Simulation summary

tetragonal Al2TiV(100) (space group I4/mmm), 5.8 Å film / r2SCAN+SOC (remark: doubtful) / largest spin moment on one atom 2.034 μB / largest orbital moment on one atom, in size 0.023 μB
orthorhombic ordered CaAl0.5Ga3.5 (space group C222) / r²SCAN / density of states within about 0.4 eV of the Fermi level 0.221 states/eV per atom / energy of mixing from CaAl4 and CaGa4 in the I4/mmm structure -14.93 meV/atom
B2 AlFe / TM / density of states within about 0.4 eV of the Fermi level 1.121 states/eV per atom / spin polarisation near the Fermi level -69.40 % / largest spin moment on one atom 0.728 μB; vs lab value: ordered moment 0 μB (for Fe)
orthorhombic HgLaPd2Zn (space group F222) / HSE06 / computed band gap 0.0 eV
half-Heusler CoGeNb(110), 14.0 Å film / r²SCAN / mean distance to the nearest neighbour 2.401 Å / distance between the film's outermost nuclei 12.08 Å / shortest distance between two atoms 2.329 Å
cubic Co7Ga (space group Fm-3m), point defect Ge(Ga), 1 in 4 / r²SCAN / substitution energy 0.3 eV
triclinic AsFeHLiO5 (space group P-1) / GGA-PBEsol (remark: not the ground state) / largest spin moment on one atom 3.979 μB
tetragonal Nb2Te (space group P4/nmm), two-dimensional crystal, 1 layer / HSE06+D3(BJ) / work function 3.8 eV